Computed values

With DFT (r2SCAN), we obtain for Mg2Si (Fm-3m) (+1% biaxial strain in the (110) plane) a strain energy per atom of 1.834 meV per atom and an average in-plane stress (σ_xx + σ_yy)/2 (tensile > 0) of 1.369 GPa. With DFT (PBEsol), we obtain for anatase TiO2 (I41/amd) (+1.5% shear strain between [001] and [100]) (remark: doubtful: the differences between the cells may be largely numerical noise or rounding) an ε_s of 50.4. When unstrained TiO2 (anatase, I41/amd) is measured, the static permittivity is 31 (average over directions). With DFT (PBEsol), we obtain for orthorhombic Sc2In3N5 (Imm2, #44) a bulk elastic modulus of 140 GPa. Calculations on rhombohedral barium hexafluoroplumbate (R-3m, #166) with hybrid DFT (HSE06) yield a cell volume per atom of 16.1 A^3/atom. When it is measured, the volume is 15.08 Å³/atom (diffraction). Calculations on cubic Mn2CoSn (F-43m, #216) (biaxially strained by +2% in the (111) plane) with MS-PBEl yield an average DOS within approximately ±0.2 eV of the Fermi level of 0.492 states/eV per atom, an average Fermi velocity of 4.067 10⁵ m/s, a strain energy per atom of 6.576 meV per atom and an average in-plane stress (σ_xx + σ_yy)/2 (tensile > 0) of 4.508 GPa. Calculations on rhombohedral GaAlB3N5 (R3m, #160) (at a pressure of 20 GPa) with hybrid DFT (HSE06) yield a theoretical minimum direct energy gap of 4.863 eV. With rSCAN, we obtain for trigonal PdAuIn2 (P-3m1, #164) a cell volume per atom of 21.3 A^3/atom. With DFT (r2SCAN), we obtain for YScN2 (C2/m) a theoretical electronic band gap of 0.48 eV.